We ran PBEsol+SOC on FeAuNi [I4mm] and found that its total magnetic moment per atom is 1.1 μ_B/atom. When Co₃Fe₂Ge [P-3m1] (-3% uniaxial strain along [0001], other dimensions held) is calculated with DFT-r2SCAN, the total magnetic moment per atom is 1.8 μ_B/atom. When Al₂Co₃V [P4/mmm] is calculated with PBEsol+SOC, the total magnetic moment per atom is 0.4 μ_B/atom. We ran DFT-HSE06 on RhMn₂Ge [P4/mmm] and found that its total magnetic moment per atom is 2.1 μ_B/atom. We ran r2SCAN+rVV10 on ordered CsVBr₂.₅Cl₀.₅ [Amm2] (remark: not the ground state) and found that its total magnetic moment per atom is 0.6 μ_B/atom. When Cu2SnSiO6 [Pmm2] (on the lattice of Cu2SnGeO6) is calculated with v2-sregTM, the total magnetic moment per atom is 0.2 μ_B/atom. When Mn₃Ti₂Y [P4/mmm] is calculated with PBEsol+SOC (remark: doubtful), the total magnetic moment per atom is 1.0 μ_B/atom. We ran rVV10 on Mn₂SnS₆ [P-3m1] and found that its total magnetic moment per atom is 0.7 μ_B/atom. We ran DFT-HSE06 on MoTeS₄ [P2/m] (+1% biaxial strain in the (100) plane) and found that its total magnetic moment per atom is 0.3 μ_B/atom. We ran WC on Fe₃Cd₂Si [R-3m] (+0.8% biaxial strain in the (0001) plane) and found that its total magnetic moment per atom is 1.0 μ_B/atom. When VHf₂Se₄Te₂ [P3m1] is calculated with N12-SX, the total magnetic moment per atom is 0.1 μ_B/atom. When Mn₄Pd₃Pt [I4/mmm] (-1.2% uniaxial strain along [100]) is calculated with DFT-PBEsol, the total magnetic moment per atom is 0.0 μ_B/atom. When Au₅Cr [P2/m] is calculated with DFT-PBEsol (remark: not the ground state; doubtful: it relaxed to a cell whose proportions differ from the given one's by over 8%), the total magnetic moment per atom is 0.7 μ_B/atom. We ran LAK on K2VMnF6 [Fm-3m] and found that its total magnetic moment per atom is 0.2 μ_B/atom. When tetrataenite (FeNi) (+1% biaxial strain in the (110) plane) is calculated with HSE03, the total magnetic moment per atom is 2.1 μ_B/atom. Measurements on unstrained FeNi (alloy, Fm-3m) find a saturation moment per atom of 1.64 μB (magnetic induction). We ran DFT-r2SCAN on CrRbF₆ [R-3] (-3.6% biaxial strain in the (0001) plane) and found that its total magnetic moment per atom is 0.1 μ_B/atom.